Computed values

According to r2SCAN+rVV10, Ge has a sound velocity, longitudinal of 5.26 km/s, a transverse elastic wave velocity of 3.22 km/s and a Debye temperature of 373 K. As measured, it has a longitudinal speed of sound of 5400 m/s, a transverse speed of sound of 3.2 km/s (cubic) and a Debye temperature of 360 K (3-layer polytype, calorimetric, fitted where Cm = half of 3R).
According to r2SCAN+D3, AuCu3-type YbIn3 has a sound velocity, longitudinal of 3.41 km/s, a transverse elastic wave velocity of 2.01 km/s and a Debye temperature of 230 K.
According to BEEF-vdW, CsH2PO4 (space group P21/m) has a sound velocity, longitudinal of 3.21 km/s, a transverse elastic wave velocity of 1.69 km/s and a Debye temperature of 217 K.
According to BLYP, zinc-blende AlP (space group F-43m) has a sound velocity, longitudinal of 7.95 km/s, a transverse elastic wave velocity of 4.72 km/s and a Debye temperature of 555 K. Measurements on it find a Debye temperature of 687 K (300 K).
According to optB86b-vdW, spinel CuV2S4 has a sound velocity, longitudinal of 5.85 km/s, a transverse elastic wave velocity of 2.83 km/s and a Debye temperature of 371 K.
According to BLYP, LuCoC2 (space group Amm2, #38) has a sound velocity, longitudinal of 5.52 km/s, a transverse elastic wave velocity of 3.10 km/s and a Debye temperature of 444 K. In the lab, it shows a Debye temperature of 444 K (orthorhombic CeNiC2-type, calorimetric, low temperature specific heat).
At the rev-vdW-DF2 level, B1 AgCl shows a sound velocity, longitudinal of 3.28 km/s, a transverse elastic wave velocity of 1.19 km/s and a Debye temperature of 142 K. In the lab, it shows a longitudinal speed of sound of 3.114 km/s (rock salt, 295 K, Hill average of single-crystal elastic constants, ultrasonic pulse), a transverse speed of sound of 1.194 km/s (rock salt, 295 K, Hill average of single-crystal elastic constants, ultrasonic pulse) and a Debye temperature of 180 K (calorimetric, fit at T near theta/2).
According to BLYP, NaCl has a sound velocity, longitudinal of 4.43 km/s, a transverse elastic wave velocity of 2.57 km/s and a Debye temperature of 295 K. When it is measured, the longitudinal speed of sound is 4780 m/s, the transverse speed of sound is 2630 m/s (halite) and the Debye temperature is 321 K (from elastic constants at 4.2 K).
According to PBE+U, NiO (space group Fm-3m, #225) has a sound velocity, longitudinal of 6.90 km/s, a transverse elastic wave velocity of 3.83 km/s and a Debye temperature of 596 K. In the lab, it shows a longitudinal speed of sound of 6.58 km/s (298 K), a transverse speed of sound of 3.65 km/s (298 K) and a Debye temperature of 595 K (NaCl structure, calorimetric).
At the revPBE+D3 level, cubic Mg2Si shows a sound velocity, longitudinal of 7.85 km/s, a transverse elastic wave velocity of 4.95 km/s and a Debye temperature of 596 K. Experimentally, it has a Debye temperature of 570 K (from elastic constants, resonant ultrasound).
At the vdW-DF3-opt2 level, PrNi5 (space group P6/mmm, #191) shows a sound velocity, longitudinal of 5.24 km/s, a transverse elastic wave velocity of 2.75 km/s and a Debye temperature of 380 K. As measured, PrNi5 (P6/mmm) has a Debye temperature of 334 K (calorimetric).
According to AM05, Ru has a sound velocity, longitudinal of 7.14 km/s, a transverse elastic wave velocity of 4.17 km/s and a Debye temperature of 582 K. When Ru (P63/mmc) is measured, the longitudinal speed of sound is 6.78 km/s (single crystal, 295 K), the transverse speed of sound is 3.93 km/s (single crystal, 295 K) and the Debye temperature is 580 K (A3).
According to rVV10, pyrochlore KOs2O6 has a sound velocity, longitudinal of 5.93 km/s, a transverse elastic wave velocity of 3.43 km/s and a Debye temperature of 460 K. In the lab, KOs2O6 (Fd-3m) shows a Debye temperature of 280 K (β-pyrochlore).
According to vdW-DF2, BaSn5 (space group P6/mmm) has a sound velocity, longitudinal of 2.60 km/s, a transverse elastic wave velocity of 1.21 km/s and a Debye temperature of 119 K. When it is measured, the Debye temperature is 182.5 K (hexagonal, AlB2-derived variant, single crystal, calorimetric, relaxation heat capacity).
According to RPBE, layered perovskite Sr2RuO4 (space group I4/mmm) has a sound velocity, longitudinal of 5.95 km/s, a transverse elastic wave velocity of 3.29 km/s and a Debye temperature of 449 K. In experiments on it, the Debye temperature is 417 K (polycrystal, calorimetric, low-temperature limit, fit 4-12 K, relaxation calorimetry).
According to SCAN, pyrite-type PtSb2 (space group Pa-3, #205) has a sound velocity, longitudinal of 4.54 km/s, a transverse elastic wave velocity of 2.61 km/s and a Debye temperature of 304 K. In the lab, it shows a Debye temperature of 325 K (single crystal, 300 K, calorimetric, approximate, n-type, n = 2.26e18 cm-3 at 77 K, heat capacity).